Simulation summary

According to PBEsol+DMFT, Au2NiSn (R3m) (+1.8% shear strain between [1-100] and [0001]) has a largest lasting moment of a d shell in the paramagnet of 0.164 μB, a largest instantaneous moment of a d shell of 0.973 μB and a mass enhancement of the quasiparticles of 1.456. At the WC level, CoMn (Pm-3m) (+4.5% uniaxial strain along [001], other dimensions held) shows a calculated band gap of 0.00 eV. According to r2SCAN+D3(BJ), Mo2Se8TiW (P3m1) (+3.6% uniaxial strain along [11-20]) has a mean transverse strain of -0.786 %. At the MS-B86bl level, ZrSnSi2O8 (I-4) (+3% biaxial strain in the (001) plane) shows an energy relative to the unstrained cell of 22.06 meV/atom and a mean in-plane stress, positive in tension of 11.77 GPa. At the r2SCAN level, Sc4GeTe3 (Cmmm) (Cmmm order) shows a volume of 24.6 Å³/atom. At the revPBE0 level, Ag2CuFeO8P2 (P-4) (+1.5% uniaxial strain along [001]) (remark: doubtful: it relaxed to a cell whose proportions differ from the given one's by over 8%) shows a largest spin moment on one atom of 3.553 μB, an energy relative to the unstrained cell of 0.196 meV/atom and a uniaxial stress, positive in tension of 0.292 GPa. At the BLYP level, CMo2N3Nb2 (P3m1) (+1.2% uniaxial strain along [0001]) shows a density of states within about 0.2 eV of the Fermi level of 0.398 states/eV per atom. According to HSE06, Ba2La2O5 (P4/mmm) (on the lattice of Ba2Y2O5) has a calculated smallest direct gap of 3.107 eV. At the MACE-MPA-0 (machine-learned potential) level, CNSi2V4 (P-3m1) shows a bulk modulus of 152 GPa. At the MS1 level, AgAl2CuS4 (I-42m) shows a mean electron mass of 0.25 m_e. At the HSE06 level, HfNi4ScSi2 (Amm2) shows a density of states within about 0.2 eV of the Fermi level of 0.325 states/eV per atom. According to SOGGA, FeNiTe (P-3m1) (remark: doubtful: it includes the strain energy of another functional's geometry) has an energy of formation of -0.11 eV/atom. According to B3LYP, CdPb4SeTe4 (I4/mmm) has an onset of strong absorption (10 per μm) of 2.053 eV, a reflectance at 589 nm of 51.71 %, a refractive index at 589 nm of 6.047, an extinction coefficient at 589 nm of 0.657, a refractive index at 193 nm of 1.036 and an extinction coefficient at 193 nm of 1.575. According to HISS, cubic perovskite Cl3KMn has a net moment of 0.00 μB/atom. At the HSE06 level, TlSe-type GaInSe2 (I4/mcm) (+0.8% uniaxial strain along [110]) shows a calculated band gap of 0.27 eV. At the r2SCAN+D3(BJ) level, C18H14N2O2Te2 (P21/c) (remark: doubtful) shows a hole mass (harmonic mean over directions) of 3.270 m_e. At the SevenNet-l3i5 (machine-learned potential) level, Pb7S5Se2 (R-3m) shows a shear modulus (Hill average) of 23.82 GPa, a Young's modulus (Hill average) of 61.77 GPa, an elastic constant C11 of 80.43 GPa, an elastic constant C12 of 30.62 GPa, an elastic constant C13 of 40.52 GPa and an elastic constant C33 of 70.94 GPa. At the HSE06 level, Si7Sn3 (Cm) shows a calculated smallest direct gap of 1.048 eV. According to PET-OMat-S (machine-learned potential), Gd3O7Ru (Cmcm) (-2.25% biaxial strain in the (010) plane) has a volume of 13.1 Å³/atom. In the lab, unstrained Gd3O7Ru (Cmcm) shows a volume of 13.11 Å³/atom (diffraction). According to r2SCAN, BaPd5 (P6/mmm) (on the lattice of BaAu5) has a mean distance to the nearest neighbour of 2.919 Å and a mean distance from the Pd site to its first shell of neighbours of 2.857 Å. According to r2SCAN, Zr2Ni4GaSb (P-3m1) (-1% uniaxial strain along [1-100]) has a volume of 15.1 Å³/atom. According to PBEsol, CrI6Na3 (P-31c) has a net moment of 0.30 μB/atom. At the TM level, BaPd2Si (P63/mmc) (on the lattice of BaCu2Si) shows a calculated band gap of 0.00 eV. At the PBEsol level, AuCu2Ni3 (P6/mmm) (remark: doubtful) shows a net moment of 0.18 μB/atom. At the PBEsol level, Ba2FeO6Ta (Fm-3m) (spins parallel) shows a lattice constant a of 8.077 Å, a density of 7.656 g/cm³ and a mean distance to the nearest neighbour of 2.172 Å. At the rMS-RPBEl level, AlAsIn3N3 (P3m1) shows a density of states within about 0.2 eV of the Fermi level of 0.156 states/eV per atom. At the r2SCAN level, CaNiO2 (P4/mmm) (remark: doubtful: the average over energy may be far from the value at the Fermi level itself, and can even change the other way) shows a density of states within about 0.2 eV of the Fermi level of 0.479 states/eV per atom. At the MS-B86bl level, InPd7 (I4/mmm) (-3% uniaxial strain along [001]) shows a density of states within about 0.2 eV of the Fermi level of 1.260 states/eV per atom. At the MACE-MPA-0 (machine-learned potential) level, Ca2GeS4 (P21/m) shows a lowest optical phonon at the zone centre (negative if imaginary) of -78.98 cm⁻¹. According to PBEsol, Br6Rb2Se (Fm-3m) (on the lattice of Rb2SeCl6) has a Poisson's ratio (Hill average) of 0.316, a longitudinal speed of sound in a polycrystal of 3.386 km/s, a transverse speed of sound in a polycrystal of 1.758 km/s and an elastic Debye temperature of 194.0 K. According to rev-vdW-DF2, F2O6P2Si (P-3) has a mean electron mass of 0.56 m_e. According to evGW0@r2SCAN, CaZrN2 (R-3m) (on the lattice of SrZrN2) has a calculated band gap of 1.34 eV.